orthorhombic SrZnO2 (strontium zinc oxide) [Cmcm] (constrained to the BaZnO2 lattice) was studied in B1WC, where its computed smallest valence-to-conduction band gap at the same k-point equals 2.886 eV. In experiments on SrZnO2 (Pnma), the band gap is 3.95 eV (nanostructure, optical absorption edge).
Within MGGAC, monoclinic SrNb2O6 (strontium metaniobate) [C2/m] is found to have a computed smallest valence-to-conduction band gap at the same k-point of 4.274 eV. In the lab, SrNb2O6 (P21/c) shows a band gap of 4.18 eV (powder, UV-vis diffuse reflectance absorption edge).
Within HSE06, rhombohedral TlPF6 (thallium hexafluorophosphate) [R-3m] (under biaxial strain of -0.8% in the (0001) plane) is found to have a computed smallest valence-to-conduction band gap at the same k-point of 7.401 eV.
rhombohedral ordered In0.8Al0.2As0.8Sb0.2 [R3m] (strained +2.25% in shear between [1-100] and [11-20]) was studied in HISS, where its computed smallest valence-to-conduction band gap at the same k-point equals 0.850 eV, its ΔE vs. the undeformed cell equals 1.666 meV/atom and its shear stress equals 0.846 GPa.